Simulation summary

According to PBEsol, Ag9Pt in P4/mmm has a cell volume per atom of 16.4 A^3/atom.
In the lab, unstrained ZrC (Fm-3m) shows a volume of 12.98 Å³/atom (298 K, diffraction). At the CHGNet 0.3.0 (machine-learned potential) level, rock-salt zirconium(IV) carbide in Fm-3m, cubic (+2% uniaxial strain along [111]) shows a cell volume per atom of 13.3 A^3/atom.
According to HSE06+D3, GaPSe4 in P-42c, tetragonal (at 1.5 GPa) has a cell volume per atom of 26.2 A^3/atom.
At the PET-MAD-S 1.6 (machine-learned potential) level, Al2NP in Pmn21 (-2% biaxial strain in the (001) plane) shows a cell volume per atom of 14.3 A^3/atom.
According to GFN1-xTB (tight binding), Ga2In2BAs5 in I-4m2, tetragonal (+3% uniaxial strain along [110]) has a cell volume per atom of 22.5 A^3/atom.
According to r2SCAN, IrV7 in I4/mmm, tetragonal has a cell volume per atom of 13.2 A^3/atom.
At the HSE06 level, Cu8NiTi3 in P-3m1, trigonal shows a cell volume per atom of 13.0 A^3/atom.
According to r2SCAN, Au3Ti2 in C2/m, monoclinic has a cell volume per atom of 16.9 A^3/atom.
Measurements on PbSbO2Cl (Cmcm) find a volume of 18.69 Å³/atom (diffraction). At the r2SCAN level, PbSbO2Cl in Cmcm, orthorhombic shows a cell volume per atom of 19.0 A^3/atom.
At the HSE03 level, Si3Ge in Fm-3m shows a cell volume per atom of 15.5 A^3/atom.
According to rSCAN, Zr6CN5 in P-31m, trigonal has a cell volume per atom of 12.2 A^3/atom.
At the r2SCAN level, Al5Sb3O3 in Pmm2 shows a cell volume per atom of 22.6 A^3/atom.